Calculated properties

wurtzite boron phosphide, (10-10) slab, 13.8 Å thick layer
functional: MACE-MPA-0 (machine-learned potential)
γ_surf: 1.45 J/m²

potarite (PdHg), (110) slab, 8.5 Å thick layer
functional: PET-OMAD-S (machine-learned potential)
γ_surf: 0.98 J/m²

InSb (P3m1), As substituting for Sb, 1 in 18
functional: GGA-PBEsol
lattice parameter a: 4.582 Å
unit cell dimension c: 7.545 Å
mean dopant-site bond length (CN = 4): 2.679 Å
relative variation of the volume per atom: -1.179 %

AlInGaAs3 (P1)
functional: PBEsol+D3(BJ)
harmonic mean of the directional hole effective masses: 0.115 m_0

PtNiSi2 (Pmn21), (100) slab, 5.3 Å thick layer
functional: DFT-LDA
near-Fermi-level density of states (DOS, window half-width ≈ 0.2 eV): 0.450 states/eV per atom

PtGa4 (Ccce), (110) slab, 7.6 Å thick layer
functional: GGA-PBEsol
nearest-neighbor distance averaged over all atoms: 2.504 Å
distance between the top and bottom atomic planes of the slab: 5.768 Å
shortest interatomic contact: 2.466 Å

TiTaSi4 (C2), tin-for-tantalum substitution (Sn_Ta), substitution level 1/5
functional: PET-OMAD-S (machine-learned potential)
substitution energy: 4.39 eV

ScNbSe4 (P2/m)
functional: rev-vdW-DF2
average volume per atom: 23.6 Å³/atom

α-tungsten(VI) oxide (P4/ncc), (100) slab, 13.1 Å thick layer
functional: r2SCAN+rVV10
γ_surf: 1.12 J/m²

OsPt4 (R-3m), (10-11) surface, 7.1 Å film
functional: GGA-PBEsol
nearest-neighbor distance averaged over all atoms: 2.628 Å
distance between the top and bottom atomic planes of the slab: 6.883 Å
shortest interatomic contact: 2.596 Å

CoZn3O4 (Pm), aluminum-for-zinc substitution (Al_Zn) (site 3 of 3), substitution level 1/12
functional: r²SCAN
remark: doubtful: it includes the strain energy of another functional's geometry
substitution energy: -2.67 eV

LiMgVO4 (Cmcm), neutral V vacancy, 28-atom cell, from the pure elements
functional: GGA-PBEsol
formation energy: 16.13 eV

hcp Co (P63/mmc), (10-10) surface, 8.6 Å film
functional: EAM (force field)
γ_surf: 2.38 J/m²
expt.: Co (β (HCP), P63/mmc): mean surface energy 2.1 J/m²

LiAgS (I4/mmm)
functional: revPBE+D3(BJ)
average electron effective mass: 0.37 m_0

ordered TiSi0.5Ge0.5 (C2/m)
functional: r2SCAN+rVV10
remark: doubtful: it includes the strain energy of another functional's geometry
formation energy: -0.52 eV/atom

Al2InGa3Sb6 (Cm)
functional: GGA-PBEsol
frequency of the lowest Γ-point optical mode (negative values denote imaginary frequencies): 39.88 cm-1

ordered In0.5Ga0.5N (Cm), (010) slab, 5.0 Å thick layer
functional: RPBE
E_vac − E_VBM: 5.17 eV

rock salt titanium carbide
functional: GGA-PBE
average volume per atom: 10.1 Å³/atom
expt.: volume 10.13 Å³/atom (diffraction)

In3Se2S (Cm), isolated sheet, number of layers: 2
functional: DFT-LDA
CBM depth below vacuum: 4.78 eV

ordered PdSbTe0.25Se0.75 (R3)
functional: r²SCAN
near-Fermi-level density of states (DOS, window half-width ≈ 0.4 eV): 0.399 states/eV per atom
formation energy referenced to the P213 phases of PdSbSe and PdSbTe: 9.500 meV per atom

V2ZnAl (P4/mmm), (110) slab, 3.7 Å thick layer
functional: GGA-PBE
γ_surf: 1.94 J/m²

half-Heusler yttrium platinum antimonide, (110) slab, 6.9 Å thick layer
functional: r²SCAN
remark: doubtful
vacuum work function: 3.67 eV

MgZnSe2 (P63mc), (10-10) surface, 10.8 Å film
functional: HSE
theoretical VBM–CBM gap: 2.70 eV

ordered Bi2P2Te1.5S1.5 (P2/m)
functional: AM05
formation energy: 0.10 eV/atom